DFT results

## NbMnCoAl (F-43m, No. 216)
DFT (PBEsol) results
remark: without LO-TO splitting
maximum zone-center phonon frequency (no LO-TO splitting): 337 cm⁻¹

## ordered W0.5Mo0.5SSe (P-6m2, No. 187), +3.6% biaxial strain in the (0001) plane
GFN1-xTB (tight binding) results
remark: without LO-TO splitting
maximum zone-center phonon frequency (no LO-TO splitting): 377 cm⁻¹

## ordered Sc0.25Ga0.75N (Pm-3m, No. 221), +0.5% biaxial strain in the (110) plane
DFT (PBEsol) results
remark: without LO-TO splitting
maximum zone-center phonon frequency (no LO-TO splitting): 575 cm⁻¹

## ordered PbSe0.25S0.25Te0.5 (P4/mmm, No. 123)
DFT-LDA results
remark: without LO-TO splitting
maximum zone-center phonon frequency (no LO-TO splitting): 112 cm⁻¹

## PtSe2 (platinum diselenide), freestanding sheet
GFN1-xTB (tight binding) results
remark: without LO-TO splitting
maximum zone-center phonon frequency (no LO-TO splitting): 218 cm⁻¹

## Ga4PAsSb2 (I-4), on the lattice of In4PAsSb2
MACE-MPA-0 (machine-learned potential) results
remark: without LO-TO splitting
maximum zone-center phonon frequency (no LO-TO splitting): 243 cm⁻¹

## CaTaNb2O6 (Amm2, No. 38)
SevenNet-l3i5 (machine-learned potential) results
remark: without LO-TO splitting
maximum zone-center phonon frequency (no LO-TO splitting): 644 cm⁻¹

## rock-salt zirconium monophosphide, at 7.5 GPa
PET-OMAD-S (machine-learned potential) results
remark: without LO-TO splitting
maximum zone-center phonon frequency (no LO-TO splitting): 364 cm⁻¹

## tetragonal strontium dicarbide
DFT (PBE) results
remark: without LO-TO splitting
maximum zone-center phonon frequency (no LO-TO splitting): 1857 cm⁻¹
measured: highest zone-centre phonon 1852 cm⁻¹ (Raman)

## HfPt2Se6 (C2/m)
PBE+D3(BJ) results
remark: without LO-TO splitting
maximum zone-center phonon frequency (no LO-TO splitting): 230 cm⁻¹

## rhombohedral germanium monoselenide (R3m, No. 160)
PET-OMat-S (machine-learned potential) results
remark: without LO-TO splitting
maximum zone-center phonon frequency (no LO-TO splitting): 168 cm⁻¹
measured: GeSe (gamma, hexagonal layered, P63mc): highest zone-centre phonon 269 cm⁻¹ (Raman spectroscopy)

## NbV4Si3 (I4/mcm, No. 140)
PET-OMAD-S (machine-learned potential) results
remark: without LO-TO splitting
maximum zone-center phonon frequency (no LO-TO splitting): 511 cm⁻¹

## HfZr2SiO8 (Cm)
SevenNet-0 (machine-learned potential) results
remark: without LO-TO splitting
maximum zone-center phonon frequency (no LO-TO splitting): 817 cm⁻¹

## Cr2Tl (I4/mmm)
DFT (PBEsol) results
remark: without LO-TO splitting
maximum zone-center phonon frequency (no LO-TO splitting): 333 cm⁻¹

## SiGe (P-3m1)
DFT (PBEsol) results
remark: without LO-TO splitting
maximum zone-center phonon frequency (no LO-TO splitting): 473 cm⁻¹
measured: Si0.5Ge0.5 (diamond-type random alloy, Fd-3m): highest zone-centre phonon 490 cm⁻¹ (film, 300 K, Raman scattering)

## AgCuHgI4 (P222, No. 16), +1.6% biaxial strain in the (100) plane
GFN1-xTB (tight binding) results
remark: without LO-TO splitting
maximum zone-center phonon frequency (no LO-TO splitting): 176 cm⁻¹

## AlBN2 (R3m, No. 160), -1% biaxial strain in the (0001) plane
PET-OMat-S (machine-learned potential) results
remark: without LO-TO splitting
maximum zone-center phonon frequency (no LO-TO splitting): 1003 cm⁻¹

## ordered ZnS0.5Te0.5 (P3m1, No. 156), at 0.5 GPa
PET-MAD-S 1.6 (machine-learned potential) results
remark: without LO-TO splitting
maximum zone-center phonon frequency (no LO-TO splitting): 295 cm⁻¹

## zinc-blende gallium(III) nitride, -2.4% biaxial strain in the (110) plane
GFN1-xTB (tight binding) results
remark: without LO-TO splitting
maximum zone-center phonon frequency (no LO-TO splitting): 440 cm⁻¹
measured: unstrained GaN (F-43m): highest zone-centre phonon 552 cm⁻¹

## 3R-MoS2 (R3m), +1.5% biaxial strain in the (0001) plane
PBE+D3(BJ) results
remark: without LO-TO splitting
maximum zone-center phonon frequency (no LO-TO splitting): 456 cm⁻¹
measured: unstrained MoS2 (P63/mmc): highest zone-centre phonon 470 cm⁻¹ (300 K, infrared reflectivity)

## In2AlP2Sb (Imm2, No. 44)
PET-OMat-S (machine-learned potential) results
remark: without LO-TO splitting
maximum zone-center phonon frequency (no LO-TO splitting): 355 cm⁻¹

## Au6GaSi2 (P-62m, No. 189)
PET-OMat-S (machine-learned potential) results
remark: without LO-TO splitting
maximum zone-center phonon frequency (no LO-TO splitting): 188 cm⁻¹

## PdPtGeSi (P4mm, No. 99)
SevenNet-l3i5 (machine-learned potential) results
remark: doubtful: it relaxed to a cell whose proportions differ from the given one's by over 8%; without LO-TO splitting
maximum zone-center phonon frequency (no LO-TO splitting): 304 cm⁻¹

## Nb2Se5 (Pmmn, No. 59)
SevenNet-0 (machine-learned potential) results
remark: without LO-TO splitting
maximum zone-center phonon frequency (no LO-TO splitting): 304 cm⁻¹

## ZnIn2S4, sheet, +2.4% biaxial strain in its plane
PBE+D4 results
remark: without LO-TO splitting
maximum zone-center phonon frequency (no LO-TO splitting): 363 cm⁻¹

## tetradymite-type Sb2SeTe2, +3% uniaxial strain along [11-20]
PET-MAD-S 1.6+D3(BJ) (machine-learned potential) results
remark: without LO-TO splitting
maximum zone-center phonon frequency (no LO-TO splitting): 180 cm⁻¹
measured: unstrained Sb2SeTe2 (rhombohedral tetradymite-type, R-3m): highest zone-centre phonon 168 cm⁻¹ (300 K, polarised micro-Raman)

## Mg4As2S (P-6m2)
PET-OMat-S (machine-learned potential) results
remark: without LO-TO splitting
maximum zone-center phonon frequency (no LO-TO splitting): 430 cm⁻¹

## W2MoO9 (Cmmm, No. 65)
PET-OMAD-S (machine-learned potential) results
remark: without LO-TO splitting
maximum zone-center phonon frequency (no LO-TO splitting): 947 cm⁻¹

## 1T-titanium(IV) sulfide, -1% biaxial strain in the (0001) plane
GFN1-xTB (tight binding) results
remark: doubtful: it relaxed to a cell whose proportions differ from the given one's by over 8%; without LO-TO splitting
maximum zone-center phonon frequency (no LO-TO splitting): 316 cm⁻¹

## TiPtSi (F-43m, No. 216)
DFT (PBE) results
remark: without LO-TO splitting
maximum zone-center phonon frequency (no LO-TO splitting): 283 cm⁻¹

## GaAlNP (P3m1, No. 156)
DFT (PBE) results
remark: without LO-TO splitting
maximum zone-center phonon frequency (no LO-TO splitting): 546 cm⁻¹

## In3PAs2 (Imm2, No. 44)
DFT (PBEsol) results
remark: without LO-TO splitting
maximum zone-center phonon frequency (no LO-TO splitting): 305 cm⁻¹